Ga2Cu9Ca3 (Immm, #71) / r2SCAN / atomic volume 17.1 Å³ per atom
C26H22Br2N2O2 (P-1, #2) / r2SCAN+rVV10 / atomic volume 9.9 Å³ per atom
Al3CrHf3Ge2 (P-62m, #189) / r2SCAN / atomic volume 16.9 Å³ per atom
RbCuFe(PO4)2 (P21/c) / r2SCAN+U / atomic volume 12.8 Å³ per atom; vs expt.: volume = 12.66 Å³/atom (293 K, diffraction)
PtPd5Sc4 (C2/m, #12) / r2SCAN / atomic volume 17.0 Å³ per atom
Rb3Y3NpS8 (R-3m) / r2SCAN+rVV10 / atomic volume 28.7 Å³ per atom
NpBi3Cs3Se8 (R-3m, #166) / r2SCAN+rVV10 / atomic volume 35.2 Å³ per atom
C4H3N3O (Pna2_1, #33) / r2SCAN+rVV10 / atomic volume 9.8 Å³ per atom; vs expt.: volume = 10.19 Å³/atom (120 K, diffraction)
GaPt2Sc3 (P4/mmm, #123) / r2SCAN / atomic volume 18.0 Å³ per atom
La4GeAsN (Cmcm, #63) / r2SCAN+rVV10 / atomic volume 27.0 Å³ per atom
TbErCF2 (P3m1) / r2SCAN / atomic volume 14.4 Å³ per atom
CrBi4S7 (C2/m, #12) / r2SCAN / atomic volume 24.5 Å³ per atom
Zn2NiSr3 (Pnma, #62) / r2SCAN / atomic volume 29.9 Å³ per atom
Ag5Pd6Te (Immm, #71) / r2SCAN / atomic volume 16.5 Å³ per atom
Cs10Po4Se (I4/m, #87) / r2SCAN+rVV10 / atomic volume 58.6 Å³ per atom
GaCo2LaC (Cmcm, #63) / r2SCAN / atomic volume 15.2 Å³ per atom
GaMnBiO5 (Pbam, #55) / r2SCAN+U / atomic volume 11.5 Å³ per atom
Pd3Mg2La3 (P6_3/mcm, #193) / r2SCAN / atomic volume 24.4 Å³ per atom
HgAg2Rb3F9 (P-3m1, #164) / r2SCAN / atomic volume 17.2 Å³ per atom
AlZn3Hf2 (P6_3/mmc, #194) / r2SCAN / atomic volume 16.3 Å³ per atom
La2NbRh3As4 (P-4m2) / r2SCAN / atomic volume 19.3 Å³ per atom
AlMo2Ti (F-43m, #216) / r2SCAN / atomic volume 15.5 Å³ per atom
AuFe4Ti (F-43m, #216) / r2SCAN / atomic volume 13.4 Å³ per atom
AmCm3(PO4)4 (Cm, #8) / r2SCAN / atomic volume 13.0 Å³ per atom
PbNaB5O9 (P2_1/c, #14) / r2SCAN / atomic volume 11.1 Å³ per atom; vs expt.: volume = 11.02 Å³/atom (296 K, diffraction)
Al7Sr6O16F (I-42d, #122) / r2SCAN / atomic volume 15.6 Å³ per atom
AgAuZn2 (P4/mmm) / r2SCAN / atomic volume 15.6 Å³ per atom; vs expt.: AgAuZn2 (Fm-3m): volume = 15.60 Å³/atom (diffraction)
CsRbAgCl3 (P21/m) / r2SCAN+rVV10 / atomic volume 35.5 Å³ per atom
Pd9RhMn2 (P4/mmm, #123) / r2SCAN / atomic volume 14.8 Å³ per atom
Pb3CoLa5 (P6_3/mcm, #193) / r2SCAN / atomic volume 32.2 Å³ per atom
(NH4)2Co[B6O7(OH)6]2·4H2O (P-1) / r2SCAN+U+rVV10 / atomic volume 8.1 Å³ per atom
MnCu2TlS4 (I-42m, #121) / r2SCAN / atomic volume 20.5 Å³ per atom